{"formula": "NiCu2", "sg": "Fm-3m", "xc": "DFT (PBEsol)", "lowest ω_opt(Γ) (< 0 if imaginary) [cm^-1]": 187.4}
{"formula": "WTaN2", "sg": "Pmm2, #25", "case": "-1.5% (001) biaxial strain", "xc": "r2SCAN meta-GGA", "cell volume per atom [Å3/atom]": 10}
{"formula": "γ-trilithium arsenate", "xc": "MACE-MPA-0+D3(BJ) (machine-learned potential)", "cell volume per atom [Å3/atom]": 11}
{"formula": "Co11Ru", "sg": "Pmm2, #25", "case": "under biaxial strain of -3% in the (001) plane, other dimensions fixed", "xc": "r2SCAN meta-GGA", "density of states N(E) averaged over approximately EF ± 0.4 eV [states/eV per atom]": 0.823, "spin polarization ratio near the Fermi energy [%]": -55.84, "maximum local spin moment [Bohr magnetons]": 1.908}
{"formula": "Hf2GeSiO8", "sg": "Cmm2", "xc": "HSE03", "calculated minimum vertical band gap [eV]": 4.320}
{"formula": "WMoO6", "sg": "P21/m", "case": "P21/m order with 0% unlike pairs", "xc": "DFT (PBE)", "remark": "doubtful: it includes the strain energy of another functional's geometry", "formation energy per atom [eV atom⁻¹]": -2.0}
{"formula": "PtSn4", "sg": "Ccce", "case": "-3% uniaxial strain along [001]", "xc": "DFT (PBEsol)", "cell volume per atom [Å3/atom]": 23, "measured": "unstrained PtSn4 (Ccce): volume 23.39 Å³/atom (diffraction)"}
{"formula": "potassium telluride", "sg": "Fm-3m, #225", "xc": "r2SCAN meta-GGA", "cell volume per atom [Å3/atom]": 46, "measured": "volume 46.50 Å³/atom (diffraction)"}
{"formula": "Na4ZrCO6", "sg": "C2", "case": "+1.5% biaxial strain in the (010) plane", "xc": "PBE0@PBE", "calculated band gap [eV]": 5.7}
{"formula": "ordered In0.5Al0.5BSb2", "sg": "Cm, #8", "case": "-2% (001) biaxial strain", "xc": "PET-OMAD-S (machine-learned potential)", "cell volume per atom [Å3/atom]": 24}
{"formula": "rhombohedral barium titanium oxide", "case": "uniaxial [0001] strain of +1.6%", "xc": "DFT (PBE)", "calculated minimum vertical band gap [eV]": 3.254, "measured": "unstrained BaTiO3 (tetragonal, P4mm): smallest direct gap 3.05 eV (single crystal, 298 K, from k^2 extrapolation, optical absorption edge)"}
{"formula": "monoclinic nickel diphosphide", "case": "under biaxial strain of +1.6% in the (100) plane, other dimensions fixed", "xc": "DFT (PBEsol)", "strain energy [meV/atom]": 10.29, "average in-plane normal stress (+ tensile, − compressive) [GPa]": 7.073}